Calculations on KNaMoO<sub>4</sub> in No. 63 with LDA yield a mean atomic volume of 15.6 Å3/atom.

Calculations on ZrTi<sub>2</sub>Ga in No. 63 (compare: mixture) with LDA yield a V<sub>LDA</sub> of 17.18 Å3/atom, a formation energy in the local density approximation of -0.349 eV per atom and a largest magnetic moment on any atom from DFT-LDA of 0.00 μB.

With r2SCAN, we obtain for the (01-12) surface of hexagonal La2O3 in P-3m1 a surface energy of 0.98 J m-2.

With r²SCAN+rVV10, we obtain for CeThO<sub>4</sub> in No. 123 an E<sub>form</sub> of -4.00 eV per atom.

Calculations on calcium ferrite-type CaAl<sub>2</sub>O<sub>4</sub> with NEVPT2 yield a Cr³⁺ ⁴T2 band energy of 2.31 eV and a ⁴A2→⁴T1(F) transition energy of Cr³⁺ of 3.35 eV.

With r2SCAN, we obtain for Pt<sub>2</sub>In<sub>2</sub>Pb in No. 194 a crystal density of 12.40 g cm⁻³, an E<sub>hull</sub> (compound itself excluded from the hull) of 33 meV/atom, a cohesion energy of 4.27 eV per atom and a density of states at the Fermi level of 0.35 per eV per atom.

With r²SCAN, we obtain for InSe-based alloy (GaSe fraction: 20%, dopant: Zn, doping level: 10^15/cm³, growth temp.: 325 °C, anion share: 0.6) (remark: an upper limit) a log₁₀ of the concentration of compensating charges in cm⁻³ of 12.

With PBE barriers and bonds in kinetic Monte Carlo, we obtain for the Ag film deposited at 100 ML/s on the Pd(100) substrate held at 425 K a log10(island count per cm2) of 12.60 and an uncovered seed fraction at 1 ML of 7.57 %.

With r2SCAN, we obtain for Ba2IrPt2 in Cmce a crystal density of 11.35 g cm⁻³, an E<sub>hull</sub> (compound itself excluded from the hull) of 91 meV/atom, a cohesion energy of 5.15 eV per atom and a density of states at the Fermi level of 0.55 per eV per atom.

With r²SCAN+rVV10, we obtain for the (310) surface of Zr<sub>3</sub>SnB in No. 221 a surface energy of 2.01 J m-2.

With r2SCAN, we obtain for H<sub>i</sub> in Lu<sub>5</sub>Pd<sub>2</sub>Bi in No. 140 a binding energy of an extra hydrogen atom to the host lattice of 1.06 eV, a volume change on inserting one H atom of 1.5 Å^3 and a change in the cell's net magnetic moment due to a single hydrogen interstitial of 0.00 μB.

With PBEsol, we obtain for LiMgHfPd in No. 129 a crystal density of 7.09 g cm⁻³ and a density of states at the Fermi level of 0.57 per eV per atom.

Calculations on strained LaLa[Co(CN)<sub>6</sub>]2 (ε = −1%) with PBE-D3 yield a stiffness under uniform strain of 16.0 GPa, an energy released on binding H<sub>2</sub> of 11.8 kJ mol⁻¹ and a LCD of 4.31 Å.

Calculations on H<sub>i</sub> in ZrCu<sub>2</sub>As<sub>2</sub> in No. 164 with r2SCAN yield a binding energy of an extra hydrogen atom to the host lattice of -1.26 eV, a volume change on inserting one H atom of 3.6 Å^3 and a change in the cell's net magnetic moment due to a single hydrogen interstitial of 0.00 μB.

Calculations on zircon-type ScAsO4 in I41/amd with r2SCAN yield a crystal density of 4.41 g cm⁻³, an E<sub>hull</sub> (compound itself excluded from the hull) of -117 meV/atom and a cohesion energy of 5.51 eV per atom.

With RPBE, we obtain for the (10-12) surface of ThRhP in No. 194 a ΔE_C (RPBE) of 2.52 eV.

With r2SCAN, we obtain for the (0001) surface of TlHf<sub>3</sub>S<sub>6</sub> in No. 189 (different surface termination) a work function φ of 2.56 eV.

Calculations on Sr<sub>8</sub>Mn<sub>8</sub>O<sub>21</sub> in No. 10 with r²SCAN+U yield a crystal density of 5.40 g cm⁻³ and an E<sub>hull</sub> (compound itself excluded from the hull) of 15 meV/atom.

With HSE06, we obtain for Rb<sub>2</sub>TiF<sub>6</sub> in No. 164 a computed minimum direct band gap of 7.23 eV.

With r2SCAN, we obtain for Os2ZrAl in Fm-3m a mean atomic volume of 15.6 Å3/atom.

Calculations on the (001) surface of LaIr<sub>2</sub>Al<sub>2</sub> in No. 129 (different surface termination) with r2SCAN yield a surface energy of 1.66 J m-2.

In experiments on CoGa3 (P42/mnm), the formation enthalpy is -118 kJ/mol, or -0.305 eV per atom (give or take 0.023, by high-temperature direct synthesis calorimetry). With r2SCAN, we obtain for CoGa<sub>3</sub> in No. 63 an E<sub>form</sub> of -0.11 eV per atom.

When ThTe3 (P21/m) is measured, the density is 7.44 g/cm³ (ZrSe3 type, monoclinic, X-ray density, X-ray diffraction). Calculations on ThTe3 in P21/m with rev-vdW-DF2 yield a crystal density of 7.26 g cm⁻³ and an E<sub>hull</sub> (compound itself excluded from the hull) of -4 meV/atom.

With r2SCAN, we obtain for YbCu<sub>2</sub> in No. 194 a net magnetic moment μ of 0.00 Bohr magnetons per atom.

With r²SCAN+rVV10, we obtain for InOI in No. 59 an E<sub>form</sub> of -1.30 eV per atom.

With HSE (33% exact exchange) with PBEsol spin-orbit shift, we obtain for GaAs doped to 10^19 cm⁻³ with zinc, grown at 850 °C in 10^−1 bar of hydrogen with the anion chemical potential a fraction 0.5 of the way from the anion-poor to the anion-rich limit, and subsequently annealed at 450 °C an E<sub>A</sub> − E<sub>V</sub> of 0.0236 eV.

With PBE, we obtain for the (331) surface of Ca<sub>2</sub>PdPt in No. 225 a surface energy of 0.84 J m-2.

With r2SCAN, we obtain for H<sub>i</sub> in ZrIr<sub>2</sub>Si<sub>2</sub> in No. 129 a binding energy of an extra hydrogen atom to the host lattice of -0.38 eV, a volume change on inserting one H atom of 1.7 Å^3 and a change in the cell's net magnetic moment due to a single hydrogen interstitial of 0.00 μB.

With r²SCAN+rVV10, we obtain for the (310) surface of Pd<sub>3</sub>ThSe<sub>4</sub> in No. 223 a work function φ of 4.90 eV.

With r2SCAN, we obtain for Pd<sub>2</sub>ZrGa in No. 225 a net magnetic moment μ of 0.00 Bohr magnetons per atom.

With r2SCAN, we obtain for TlAlCr2O8 in C2/m an E<sub>form</sub> of -2.05 eV per atom.

Calculations on the (110) surface of SbO(AsO<sub>4</sub>) in No. 15 with HSE06, with the vacuum from r²SCAN+rVV10 yield an ionisation energy calculated with HSE06 of 11.63 eV and an electron affinity (EA) from the HSE06 hybrid functional of 7.54 eV.